DFT results

PBEsol predicts that polar orthorhombic (Pca21) HfO2 with Sc on 6.25% of the cation sites and compensating vacancies on 1.56% of the O sites ((001) film at -3% biaxial strain, one quasi-random Hf30Sc2O63 cell) (remark: not checked against measurements) has a lattice constant a of 5.064 Å, a lattice constant b of 4.867 Å and a lattice constant c of 5.160 Å.

HSE06 predicts that Al-doped polar orthorhombic ZrO2 (Pca2₁) with Al on 6.25% of cation sites, compensating vacancies on 1.56% of O sites, and the dopants filling adjacent cation planes normal to b in turn (supercell of Zr30Al2O63, σ_ij = 0 for all components) (remark: not checked against measurements) has a lattice constant a of 5.274 Å, a lattice constant b of 5.043 Å and a lattice constant c of 5.083 Å.

Measurements on SrGe (Cmcm) find a = 4.808, b = 11.36, c = 4.169 Å (diffraction, on the paper's own axes). r2SCAN gives CrB-type SrGe (space group Cmcm) (axes c < a < b) a lattice constant a of 4.829 Å, a lattice constant b of 11.389 Å and a lattice constant c of 4.189 Å.

LDA predicts that rutile TiO2 with 1 Hf for Ti in 8 formula units (stress-free, space group C2/m, the ideal rutile cell's axes a ≤ b) (remark: not checked against measurements) has a lattice constant a of 4.587 Å, a lattice constant b of 4.587 Å, a lattice constant c of 2.955 Å, a volume per formula unit of 31.09 Å³ and a largest deviation of a cell angle from 90° of 0.4 degrees.

r2SCAN+rVV10 predicts that polar orthorhombic Hf0.5Zr0.5O2 (space group 29) with cation-site Er at 6.25% and compensating O vacancies on 1.56% of the O sublattice ((111) film, equibiaxial strain -2%, one SQS realization, cell contents Hf15Zr15Er2O63) (remark: not checked against measurements) has a lattice constant a of 5.209 Å, a lattice constant b of 5.023 Å and a lattice constant c of 5.068 Å.

r2SCAN+rVV10 gives wurtzite-structure AlN containing 8.33 at.% beryllium and 8.33 at.% zirconium relative to total cations (unstressed, disorder represented by a single Al40Be4Zr4N48 quasirandom cell) (remark: not checked against measurements) a lattice constant a of 3.136 Å and a lattice constant c of 4.951 Å.

PBEsol gives polar orthorhombic (Pca2_1) Hf0.5Zr0.5O2, La on 6.25% of cation sites, compensating O vacancies on 1.56% of O sites, uncompensated O vacancies on 3.12% of O sites (unstressed, disorder represented by a single Hf15Zr15La2O61 quasirandom cell) (remark: not checked against measurements) a lattice constant a of 5.263 Å, a lattice constant b of 5.055 Å and a lattice constant c of 5.085 Å.

r2SCAN+rVV10 gives polar orthorhombic ZrO2 (space group 29) with cation-site Y at 6.25% and compensating O vacancies on 1.56% of the O sublattice ((001) film, equibiaxial strain +2%, one SQS realization, cell contents Zr30Y2O63) (remark: not checked against measurements) a lattice constant a of 5.386 Å, a lattice constant b of 5.178 Å and a lattice constant c of 5.052 Å.

LDA gives wurtzite-structure AlN with 33.3% of its cation sites occupied by Gd ((0001) film, equibiaxial strain +3%, one SQS realization, cell contents Al32Gd16N48) (remark: not checked against measurements) a lattice constant a of 3.427 Å and a lattice constant c of 5.012 Å.

PBEsol gives layered hexagonal GaN alloyed with Yb (8.33% of the cation sublattice), flat layers imposed (unstressed, disorder represented by a single Ga44Yb4N48 quasirandom cell) (remark: not checked against measurements) a lattice constant a of 3.364 Å and a lattice constant c of 4.698 Å.

LDA predicts that Hf0.5Zr0.5O2:Sn (polar orthorhombic, Pca2_1) with Sn on 6.25% of cation sites and 1.56% of O sites vacant, the vacancies uncompensated (unstressed, disorder represented by a single Hf15Zr15Sn2O63 quasirandom cell) (remark: not checked against measurements) has a lattice constant a of 5.209 Å, a lattice constant b of 4.988 Å and a lattice constant c of 5.025 Å.

RPBE gives Ni2SrGe (space group P6_3/mmc, No. 194) a lattice constant a of 4.1803 Å and a lattice constant c of 10.6895 Å.

PBEsol gives polar orthorhombic (Pca21) Hf0.5Zr0.5O2 with Ba on 3.12% of the cation sites and compensating vacancies on 1.56% of the O sites ((111) film at 0% biaxial strain, one quasi-random Zr16Hf15BaO63 cell) (remark: not checked against measurements) a lattice constant a of 5.261 Å, a lattice constant b of 5.040 Å and a lattice constant c of 5.080 Å.

r2SCAN gives layered hexagonal AlN alloyed with Gd (8.33% of the cation sublattice), flat layers imposed (on a wurtzite-phase (0001) template at -3% epitaxial strain, single quasirandom Al44Gd4N48 supercell) (remark: not checked against measurements) a lattice constant a of 3.077 Å and a lattice constant c of 5.414 Å.

LDA gives wurtzite-structure GaN containing 8.33 at.% magnesium and 8.33 at.% titanium relative to total cations ((0001) film, equibiaxial strain 0%, one SQS realization, cell contents Ga40Mg4Ti4N48) (remark: not checked against measurements) a lattice constant a of 3.179 Å and a lattice constant c of 5.137 Å.

r2SCAN predicts that ScNiAl2 (space group Cmcm, No. 63) has a lattice constant a of 3.9922 Å, a lattice constant b of 9.4967 Å and a lattice constant c of 6.6563 Å.

r2SCAN+rVV10 predicts that rutile TiO2 with 2 Ti replaced by Sb and 2 O by N in a supercell of 8 formula units (stress-free Imm2 phase, lowest-energy configuration sampled, parent rutile axes ordered a ≤ b) (remark: not checked against measurements) has a lattice constant a of 4.623 Å, a lattice constant b of 4.623 Å, a lattice constant c of 3.020 Å, a volume per formula unit of 32.27 Å³ and a largest deviation of a cell angle from 90° of 0.3 degrees.

HSE06 gives polar orthorhombic Hf0.75Zr0.25O2 (space group 29) with cation-site Al at 12.5% and compensating O vacancies on 3.12% of the O sublattice (unstressed, disorder represented by a single Hf21Zr7Al4O62 quasirandom cell) (remark: not checked against measurements) a lattice constant a of 5.289 Å, a lattice constant b of 4.987 Å and a lattice constant c of 5.058 Å.

Measurements on Be2Cu (Fd-3m) find a = 5.94 Å (C15 (Cu2Mg type)). RPBE gives C15 Be2Cu a lattice constant a of 6.0561 Å.

As measured, ReSi (P213) has a = 4.774 Å (FeSi type). r2SCAN predicts that FeSi-type rhenium monosilicide has a lattice constant a of 4.769 Å.

When In3Sc (Pm-3m) is measured, a = 4.477 Å (Cu3Au type). RPBE gives L12 In3Sc a lattice constant a of 4.595 Å.

r2SCAN+rVV10 predicts that wurtzite-structure AlN with 25% of its cation sites occupied by Gd (unstressed, disorder represented by a single Al36Gd12N48 quasirandom cell) (remark: not checked against measurements) has a lattice constant a of 3.287 Å and a lattice constant c of 5.167 Å.

r2SCAN+rVV10 predicts that wurtzite-structure ZnO with 4.17% of its cation sites occupied by Sr (unstressed, disorder represented by a single Zn46Sr2O48 quasirandom cell) (remark: not checked against measurements) has a lattice constant a of 3.254 Å and a lattice constant c of 5.223 Å.

r2SCAN+rVV10 predicts that a perovskite superlattice with SrTiO3 and BaZrO3 layered parallel to the (111) plane (3 and 1 cation planes in turn, stress-free, space group R3, pseudocubic axes a ≤ b ≤ c) (remark: not checked against measurements) has a lattice constant a of 3.974 Å, a lattice constant b of 3.975 Å, a lattice constant c of 3.975 Å, a volume per formula unit of 62.80 Å³, a mean bond angle at the anions that join octahedra of 172.8 degrees and a largest deviation of a cell angle from 90° of 0.1 degrees.